DFT results

formula  symmetry  case  functional  remark  result  observed
Mg1 N2 Si1  Cm  -  vdW-DF-cx  doubtful  m_e* 0.49 m0  -
rock-salt YN  Fm-3m  under biaxial strain of +1.6% in the (110) plane, other dimensions fixed  SOGGA  without LO-TO splitting  top zone-centre optical mode 186 1/cm  -
Bi1 Cd1 F1 O2  P21/m  -  HSE06+BSE  -  binding energy E_b of the lowest-energy direct exciton 0.525 eV; lowest bright exciton energy 3.494 eV; index of refraction n at a wavelength of 589 nm accounting for electron-hole attraction 2.186  -
O3 Pb1 Sn1  I4/mcm  -  PET-MAD-S 1.6 (machine-learned potential)  -  V/N 13.5 Å^3/atom  O3 Pb1 Sn1 (Fd-3m): volume 15.39 Å³/atom (diffraction)
Mg6GaAl  P4/mmm  -  DFT-PBEsol  without LO-TO splitting  top zone-centre optical mode 271 1/cm  -
Nb2Ru5Al  Pmmm  -  WC  -  density of electronic states g(E) within roughly 0.2 eV on either side of the Fermi level 0.890 states/eV per atom  -
C8H26Al2N4  P-1  at a pressure of 1.5 GPa  r2SCAN+D3(BJ)  doubtful: the cell isn't fully relaxed  m_h* (harmonic average over directions) 3.005 m0  -
Ge2 In2 Te7  C2/m  -  DFT (LDA)  doubtful: it includes the strain energy of another functional's geometry  formation enthalpy 0.02 eV per atom  -
S6 Te2 W3 Zr1  Imm2  -  HSE06+D3(BJ)  -  density of electronic states g(E) within roughly 0.4 eV on either side of the Fermi level 0.232 states/eV per atom  -
Co7 Pd3  C2/m  -  DFT-HSE06  -  calculated band gap 0.00 eV  -
Li1 O4 Sc1 Zn2  Ama2  -  DFT-PBEsol  -  ΔE relative to the I-42m configuration 16.43 meV atom⁻¹  -
B2 Ba2 Mg1 O6  R-3m  -  DD-r2SCANH  -  calculated E_g (direct) 8.138 eV  -
F1 Li1 Se1 Sr1  P4/nmm  -  DFT-r2SCAN  -  m_e* 0.48 m0  -
Au6 Sc1 Zn1  C2/m  ordered C2/m structure  HSE12s  -  density of electronic states g(E) within roughly 0.4 eV on either side of the Fermi level 0.333 states/eV per atom  -
La2HfRh4Ge3  P-4m2  -  DFT-r2SCAN  -  formation enthalpy -0.98 eV per atom  -
Mg2 Mn2 S3 Te1  R3m  -  DFT-PBEsol  -  V/N 24.2 Å^3/atom  -
Au1 Cr2 Se4  Fd-3m  -  DFT-r2SCAN  -  bulk modulus B 80 GPa  -
Eu3 Mg4 Sr1  P4/mmm  -  PET-OMat-S (machine-learned potential)  without LO-TO splitting  top zone-centre optical mode 176 1/cm  -
Al3 Ga5 S3 Se5  P3m1  +0.75% axial strain in the [1-100] direction  HSE06+D3  -  average transverse strain -0.159 %  -
Sr4CaCd  P4/mmm  -  DFT-HSE06  -  frequency of the lowest Γ-point optical mode (negative values denote imaginary frequencies) 39.67 1/cm  -
O6 V3 Zr1  R-3  -  PBEsol+DMFT  -  largest paramagnetic-state d-shell local moment at long times 0.000 μ_B; largest equal-time local magnetic moment of any d shell 1.621 μ_B  -
Rh1 Y3 Zn2  P4/mmm  -  DFT-HSE06  doubtful  density of electronic states g(E) within roughly 0.2 eV on either side of the Fermi level 0.464 states/eV per atom  -
Au4In  I4/m  -  r2SCAN+SOC  -  V/N 18.0 Å^3/atom  -
tausonite (SrTiO3)  -  -  DFT-PBEsol  without LO-TO splitting  top zone-centre optical mode 534 1/cm  highest zone-centre phonon 544 cm⁻¹ (cubic perovskite, single crystal, 300 K, infrared ellipsometry)
Fe6 Ni1 Pt5  Immm  -1% equibiaxial strain in (100)  PBEsol+DMFT  -  largest paramagnetic-state d-shell local moment at long times 2.478 μ_B; largest equal-time local magnetic moment of any d shell 2.746 μ_B  -
Cr1 Nb2 V1  P4/mmm  -  DFT-HSE06  -  V/N 15.0 Å^3/atom  -
Ti2Pt3S3Se7  P3m1  at 2 GPa  r2SCAN+D3(BJ)  -  V/N 19.8 Å^3/atom  -
Mg2 S1 Se1  I-42d  -  DFT-PBEsol  -  arithmetic mean of the Voigt and Reuss shear moduli 16.55 GPa; VRH Young's modulus 44.97 GPa; stiffness matrix element C11 65.05 GPa; stiffness matrix element C12 47.03 GPa; stiffness matrix element C13 47.10 GPa  -
C32H30O8S2  P-1  -  M05-2X  -  calculated E_g (direct) 3.311 eV  -
Al4 Ga1 N8 Sc3  Cm  -1% equibiaxial strain in (010)  MS-B86bl  doubtful  m_h* (harmonic average over directions) 3.883 m0  -
Pb4 S1 Se2 Te1  R3m  ordered, space group R3m, 30% unlike pairs  SevenNet-l3i5 (machine-learned potential)  -  formation enthalpy -0.52 eV per atom  -
Al2 C6 Cl10 N2 S4  P-1  at a pressure of 1.5 GPa  rVV10  -  calculated E_g (direct) 0.784 eV  -